Fe5Ir (Cmmm) was studied in PET-OMat-S (machine-learned potential), where its formation energy equals 0.0 eV/atom.
PdZn2 (Fm-3m) was studied in RPA@r2SCAN, where its formation energy equals -0.3 eV/atom.
Within r2SCAN+SOC, BaCa2Mg (P4/mmm) is found to have a formation energy of 0.0 eV/atom.
Within r2SCAN+D4, Na2CdI4 (Cmmm) is found to have a formation energy of -1.3 eV/atom.
Within PET-OMAD-S (machine-learned potential), Rb2TiBr4Cl2 (I4/mmm) is found to have a formation energy of -1.7 eV/atom.
Ti2WNi (P4/mmm) was studied in PET-OMat-S (machine-learned potential), where its formation energy equals -0.2 eV/atom.
NiGa2Se4 (P-42m) was studied in PBEsol, where its formation energy equals -0.4 eV/atom.
BaAgInGa2 (Imm2) was studied in MACE-MPA-0 (machine-learned potential), where its formation energy equals -0.4 eV/atom.
Ga2SeS2 (Cm) was studied in PET-MAD-S 1.6 (machine-learned potential), where its formation energy equals -0.8 eV/atom.
Within LDA, Sn2TeSe2S4 (C2) is found to have a formation energy of -0.3 eV/atom.
TaRuN (P4/nmm) was studied in PBEsol, where its formation energy equals -0.7 eV/atom.
Within RPA@r2SCAN, layered LiCoO2 (R-3m) is found to have a formation energy of -1.7 eV/atom. Experimentally, LiCoO2 (R-3m) has a formation enthalpy of -1.757 eV/atom (powder, 298 K, high-temperature oxide melt drop solution calorimetry).
InAl4P3As2 (Imm2) was studied in r2SCAN, where its formation energy equals -0.6 eV/atom.
Li2MgHgSb2 (P-4m2) was studied in SOGGA, where its formation energy equals -0.4 eV/atom.
Within r2SCAN, Ti4BN3 (Pm-3m) is found to have a formation energy of -1.6 eV/atom.
Within LDA, YTaN2O (Pmc21) (remark: doubtful: it includes the strain energy of another functional's geometry) is found to have a formation energy of -2.3 eV/atom.